| formula | space group | case | method | remark | result | observed |
|---|---|---|---|---|---|---|
| MgB₂F₈ | #12 | - | SevenNet-l3i5+D3(BJ) (machine-learned potential) | without LO-TO splitting | top zone-centre optical mode 1212 cm^-1 | - |
| CuBiHfS₄ | #74 | Hf-site Ta (Ta(Hf)), sublattice concentration 1/4 | HSE06 hybrid DFT | - | ΔE_sub 2.48 eV | - |
| Ni5GeS2 | I4/mmm | - | HSE06 hybrid DFT | - | DOS within ~0.4 eV of EF 0.410 states/eV per atom | - |
| Au₅Sn₂Sb₂ | #12 | - | HSE06 hybrid DFT | - | DOS within ~0.4 eV of EF 0.329 states/eV per atom | - |
| IrRhZnAl | #216 | Rh-site Ag (Ag(Rh)), sublattice concentration 1/8 | DFT (PBEsol) | doubtful | ΔE_sub 1.19 eV | - |
| NbMo₃As₆ | #8 | neutral vacant As site (Va(As)) (site 4 of 6), 30-atom simulation cell | r2SCAN+D3(BJ)-ATM | - | DOS within ~0.4 eV of EF 0.437 states/eV per atom | - |
| Ta7Mo | Cmmm | Hf substituting for Ta (next to 8 Ta), 14.3% Hf | rev-vdW-DF2 | - | DOS within ~0.4 eV of EF 1.221 states/eV per atom | - |
| CsNaGeF₆ | #5 | - | r2SCAN meta-GGA | - | median photon energy of the optical transitions 15.00 eV | - |
| ordered LaPt₂Ga₁.₅Al₀.₅ | #115 | - | r2SCAN meta-GGA | - | DOS within ~0.4 eV of EF 0.646 states/eV per atom | - |
| Ca₂CrNbO₆ | #14 | (010) facet, 11.0 Å thick film | r2SCAN+rVV10 | not the ground state | largest local magnetic moment (spin contribution) 2.494 μB | - |
| MgPt4Zn3 | I4/mmm | - | DFT (PBEsol) | - | DOS within ~0.4 eV of EF 0.232 states/eV per atom | - |
| Nb₂Pt₃S₈Se₂ | #164 | Se-site Bi (Bi(Se)), sublattice concentration 1/6 | HSE06+D3(BJ) | - | DOS within ~0.4 eV of EF 0.282 states/eV per atom | - |
| Cd4S3Te | Cm | (010) surface, 6.4 Å film | HISS+SOC | - | electron affinity (EA) 3.54 eV | - |
| FeCo₂Pt | #119 | - | PET-OMat-S (machine-learned potential) | - | K0 144 GPa | - |
| BaMnPtO₆ | #149 | - | HSE06 hybrid DFT | - | theoretical band gap Eg 1.04 eV | - |
| ordered Sc₀.₃₇₅In₀.₂₅Al₀.₃₇₅N | #156 | neutral vacant In site (Va(In)) (site 2 of 2), 48-atom cell, chemical potentials of the pure elements | HSE06 hybrid DFT | doubtful: it includes the strain energy of another functional's geometry | E_form 6.27 eV | - |
| K2HSBr | P21/m | (010) surface, 9.6 Å film | r2SCAN meta-GGA | - | γ_surf 0.25 J/m^2 | - |
| Hf3ZrO | R-3m | Ti substituting for Zr, 1 in 7 | r2SCAN meta-GGA | - | ΔE_sub 0.14 eV | - |
| HfNbTi3C5 | R3m | Zr substituting for Ti (site 3 of 3), 1 in 12 | HSE06 hybrid DFT | - | ΔE_sub 0.36 eV | - |
| MgTa2O6 | P42/mnm | Mo substituting for Mg, 1 in 4 | HISS | - | theoretical widest gap in the density of states around EF 2.307 eV; theoretical HOMO-LUMO energy gap ΔEHL 1.090 eV; total magnetic moment per cell 2 μB | MgTa2O6 (P42/mnm): optical gap = 4.28 eV (at an unstated temperature, from the absorption edge in transmission, on a single crystal) |
| CoIn₂ | #140 | (101) facet, 10.5 Å thick film | r2SCAN meta-GGA | doubtful | DOS within ~0.2 eV of EF 0.608 states/eV per atom | - |
| CaMgGe | Pnma | (001) surface, 4.1 Å film | r2SCAN+rVV10 | - | electron affinity (EA) 2.18 eV | - |
| Ba₃SrBi₂S | #71 | - | DFT (PBEsol) | - | mean atomic volume 41.2 Å³ per atom | - |
| NiGaF₆ | #148 | (101̄0) facet, 7.1 Å thick film | BEEF-vdW | doubtful: it includes the strain energy of another functional's geometry | γ_surf 0.54 J/m^2 | - |
| NbPd₁₂Sn₃ | #123 | neutral vacant Pd site (Va(Pd)) (site 4 of 5), 32-atom simulation cell | r2SCAN meta-GGA | - | average nearest-neighbor outward relaxation at the defect site -0.044 angstrom; maximum atomic displacement in the host lattice 0.116 angstrom | - |
| Fe₂HfF₈ | #121 | (110) facet, 3.5 Å thick film | r2SCAN+rVV10 | doubtful: the cell isn't fully relaxed | γ_surf 0.99 J/m^2 | - |
| Pt₂NiAl₄ | #166 | (101̄0) facet, 6.0 Å thick film | r2SCAN meta-GGA | - | E_vac − EF 4.31 eV | - |
| Hf₃Ti₂Ge₃ | #193 | Ge-site Si (Si(Ge)), sublattice concentration 1/12 | r2SCAN meta-GGA | - | DOS within ~0.4 eV of EF 0.513 states/eV per atom | - |
| SrPb₄Se₅ | #71 | - | r2SCAN meta-GGA | doubtful | effective mass of electrons 0.36 m₀ | - |
| ordered Cs₀.₅K₀.₅NaTe₀.₅Se₀.₅ | #6 | - | HSE06 hybrid DFT | - | theoretical band gap Eg 2.70 eV | - |
| Ag3CuIn3 | P63/mmc | (10-11) surface, 7.6 Å film | DFT (PBEsol) | - | DOS within ~0.2 eV of EF 0.430 states/eV per atom | - |
| Hf₃S₂Se₂Te₂ | #5 | ultrathin sheet, number of layers: 2 | vdW-DF | - | electron affinity (EA) 4.90 eV | - |